First-principles data

crystal & space group & case & theory & remark & calculated band gap [eV] & measured \\
\hline
BiNbO4 (bismuth niobate) & Cmc2_1, #36 & - & DFT (LDA) & - & 2.28 & BiNbO4 (phase not stated): band gap 3.5 eV \\
Mo2VSi2 & P4/mbm, #127 & on the lattice of Ti2VSi2 & SCAN+rVV10 & - & 0.00 & - \\
CH3F2NOS & P-1, #2 & +1% biaxial strain in the (100) plane & HSE06+D3 & - & 6.96 & - \\
YCuO3 & R-3c, #167 & -0.8% biaxial strain in the (0001) plane & DFT (r2SCAN) & - & 0.00 & - \\
Sr2ZrO2Te2 & I4/mmm & - & CAM-B3LYP & - & 4.30 & - \\
Ag5Se2Cl & C2/m, #12 & +2.4% biaxial strain in the (001) plane, other dimensions held & vdW-DF-C09 & - & 0.60 & - \\
C13H10N4Te5 & C2, #5 & +0.75% biaxial strain in the (010) plane & r2SCAN+D4+SOC & - & 1.39 & - \\
dolomite CaMgC2O6 & R-3, #148 & +1.6% uniaxial strain along [11-20] & DD-r2SCANH & - & 9.75 & - \\
SnO2 (tin dioxide) & Pbca, #61 & - & DD-r2SCANH & - & 3.97 & SnO2 (tetragonal, P42/mnm): band gap 3.54 eV (300 K) \\
Cu4Ni2SiGeO10 & Cm & +1.5% uniaxial strain along [001] & DFT (PBEsol) & - & 0.00 & - \\
C2H6Br5SeTa & Cmc2_1, #36 & +1.6% biaxial strain in the (100) plane & optB88-vdW & - & 2.04 & - \\
Pb4Ga4GeS12 & P-42_1c, #114 & +2.4% biaxial strain in the (001) plane & GW (G0W0@PBE) & - & 3.04 & unstrained Pb4Ga4GeS12 (tetragonal, P-421c): band gap 2.35 eV (approximate) \\
Mg2Cd4Se5S & P1, #1 & - & vdW-DF & - & 1.46 & - \\
Cr3W6Ta2 & C2/m & - & HISS & - & 0.00 & - \\
C4HN5 & P21/c & - & HSE06+D3(BJ) & - & 5.13 & - \\
C5H13N3O3 & P-1, #2 & -1% biaxial strain in the (001) plane & r2SCAN0 & - & 6.79 & - \\
CdHg3S4 & P-43m & +3% biaxial strain in the (110) plane & r2SCANh & - & 0.53 & - \\
Ag & R-3m & - & WC & - & 0.00 & Ag (Fm-3m): band gap 0 eV (a metal, no gap) \\
MgPb3Sn2S6 & P3m1 & - & PBE0 & - & 0.88 & - \\
AgF2H & R-3m & - & hybrid DFT (HSE06) & - & 3.50 & - \\
B2PAs & Cm, #8 & - & PBEsol0 & - & 2.34 & - \\
Sr8SnPbO12 & R-3, #148 & +2% uniaxial strain along [11-20], other dimensions held & AM05 & - & 2.25 & - \\
Na2InScSe4 & I-4, #82 & - & DFT (PBEsol) & - & 2.10 & - \\
pyrite-type platinum dioxide & - & -2.4% biaxial strain in the (111) plane & mBEEF & - & 0.00 & PtO2 (P-3m1): band gap 1.8 eV (nanostructure, quoted from Jin et al.) \\
TiO2 & P6222 & - & GW (G0W0@r2SCAN) & - & 5.85 & TiO2 (phase not stated): band gap 3.01 eV \\
In3BSb4 & Amm2, #38 & - & DFT (LDA) & - & 0.00 & - \\
MnCo2Zn3 & Cmmm & +0.5% biaxial strain in the (001) plane & DFT (r2SCAN) & - & 0.00 & - \\
CdHg2Zn2Se5 & R3m, #160 & R3m order with 25% unlike pairs & hybrid DFT (HSE06) & - & 0.86 & - \\
FeGaIn & Pmmm, #47 & spins alternating (010) planes & DFT (r2SCAN) & - & 0.00 & - \\
rhombohedral lanthanum aluminate & R-3c, #167 & -1% biaxial strain in the (10-10) plane & hybrid DFT (HSE06) & - & 5.16 & unstrained LaAlO3 (perovskite, R-3c): band gap 5.6 eV \\
Ca2NbO3 & Immm, #71 & on the lattice of Ca2VO3 & hybrid DFT (HSE06) & doubtful: a missing or small moment may come from starting with too little spin, or none & 0.00 & - \\
Be2SnPbAs4 & I-4, #82 & at 1 GPa & DFT (PBEsol) & - & 0.00 & - \\